First-principles data

- monoclinic barium zinc vanadium oxide (Ba<sub>2</sub>ZnV<sub>2</sub>O<sub>8</sub>) (space group P2<sub>1</sub>/c): DFT (r2SCAN) theoretical bandgap energy 3.90 eV
- monoclinic indium gallium oxide (In<sub>2</sub>Ga<sub>4</sub>O<sub>9</sub>) (space group C2/m): DFT (r2SCAN) theoretical bandgap energy 2.49 eV
- CuCrP2S6 (space group C2/c): hybrid DFT (HSE06) theoretical bandgap energy 1.86 eV
- triclinic Zr<sub>13</sub>Zn<sub>2</sub> intermetallic (space group P-1): DFT (r2SCAN) theoretical bandgap energy 0.00 eV
- rhombohedral Ag<sub>5</sub>I<sub>4</sub>Cl (space group R3m): r2SCAN+rVV10 theoretical bandgap energy 1.42 eV
- Ca6N2Te3 (space group R-3c): G0W0 with spin-orbit coupling theoretical bandgap energy 3.29 eV
- monoclinic Cu<sub>2</sub>GeS<sub>3</sub> (space group Cc): hybrid DFT (HSE06) theoretical bandgap energy 1.18 eV [experimental value: band gap = 1.59 eV (exciton photoluminescence)]
- LaAgTiO4 (space group P4/nmm): G0W0 with spin-orbit coupling theoretical bandgap energy 3.16 eV
- double perovskite Ba<sub>2</sub>InNbO<sub>6</sub>: DFT (r2SCAN) theoretical bandgap energy 4.03 eV
- tetragonal Cu<sub>9</sub>SbAs<sub>2</sub>S<sub>12</sub> (space group I-42m): hybrid DFT (HSE06) theoretical bandgap energy 0.61 eV
- hexagonal Ca<sub>3</sub>(BO<sub>3</sub>)P (space group P6<sub>3</sub>/mmc): hybrid DFT (HSE06) theoretical bandgap energy 3.31 eV
- CaF2-type PtAl<sub>2</sub>: r2SCANh theoretical bandgap energy 0.00 eV [experimental value: band gap = 0 eV (a metal, no gap)]